| formula | symmetry | system | measured | functional | remark | result |
|---|---|---|---|---|---|---|
| Co1 O6 Zn5 | Cm | - | - | rigid-ion Morse (force field) | not the ground state | G$_{VRH}$ 37.95 GPa; modulus of elasticity (Hill average) 104.7 GPa; Poisson's ratio from the Hill-averaged bulk and shear moduli 0.380; polycrystalline longitudinal sound velocity 5.852 km/s; transverse elastic wave velocity in the polycrystal 2.579 km/s; Debye temperature from elastic constants 381.9 K |
| Ge1 O4 Sn1 | Cmmm | - | - | DFT (PBEsol) | - | V/N 10.8 Å3/atom |
| C1 Mo1 Si1 Ta1 | R3m | - | - | DFT (PBE) | - | density of electronic states g(E) within roughly 0.2 eV on either side of the Fermi level 0.801 states/eV per atom; average electron speed at the Fermi level 3.725 10⁵ m/s |
| alpha-GeS | - | -1.5% biaxial strain in the (100) plane, other dimensions held | unstrained GeS (orthorhombic layered, Pnma): hole mass = 1.59 m_e (along b, 77 K, ARPES) | rev-vdW-DF2 | - | directionally averaged hole effective mass (harmonic mean) 0.443 mₑ; elastic strain energy 3.733 meV/atom; average in-plane stress (tensile positive) -1.796 GPa |
| Cu2 Ir2 Mo1 W3 | Pm | -3% biaxial strain in the (010) plane | - | DFT (r2SCAN) | - | calculated E$_{gap}$ 0.00 eV |
| Nb1 O8 Ti3 | P2/m | +1% biaxial strain in the (010) plane, other dimensions held | - | DFT (PBEsol) | - | elastic strain energy 2.841 meV/atom; average in-plane stress (tensile positive) 4.630 GPa |
| C15 ScCo$_{2}$ | - | - | volume = 13.63 Å³/atom (diffraction) | DFT (PBE) | - | V/N 13.7 Å3/atom |
| In1 Na1 O8 W2 | P2 | on the lattice of CuInW2O8 | - | DFT (PBEsol) | doubtful | directionally averaged hole effective mass (harmonic mean) 2.529 mₑ |
| fluorite-type LaH2 | Fm-3m | - | volume = 15.09 Å³/atom (diffraction) | PBEsol+SOC | - | V/N 14.6 Å3/atom |
| orthorhombic ZnGeN$_{2}$ | Pna2$_{1}$ | +1.5% biaxial strain in the (001) plane | unstrained ZnGeN2 (Pna21): volume = 11.40 Å³/atom (diffraction) | DFT (PBEsol) | - | V/N 11.6 Å3/atom |
| Al1 Cu2 Ga1 S4 | I$\bar{4}$ | +2.25% biaxial strain in the (001) plane | - | DFT (PBE) | - | m$_{e}$* 0.17 mₑ |
| trigonal Te | P3121 | -0.5% biaxial strain in the (0001) plane | unstrained Te (crystalline tellurium, P3121): highest zone-centre phonon = 142 cm⁻¹ (Raman scattering) | DFT (PBEsol) | without LO-TO splitting | highest Γ-point phonon frequency 125 1/cm |
| GeTi3O8 | P-4m2 | - | - | GW (G0W0 from PBEsol) | - | calculated E$_{gap}$ 3.80 eV |
| Pb5 S1 Se2 Te2 | R3m | +2.4% biaxial strain in the (0001) plane | - | optB88-vdW | - | m$_{e}$* 0.14 mₑ |
| Co8 Ge1 Si3 | Pm | no spin | - | DFT (PBEsol) | - | density of electronic states g(E) within roughly 0.4 eV on either side of the Fermi level 1.035 states/eV per atom; energy relative to the ferromagnetically initialized state 3.83 meV per Co atom |
| Pb7SeTe6 | C2/m | +1.6% biaxial strain in the (001) plane, other dimensions held | - | PET-OMat-S (machine-learned potential) | - | elastic strain energy 4.686 meV/atom; average in-plane stress (tensile positive) 1.342 GPa |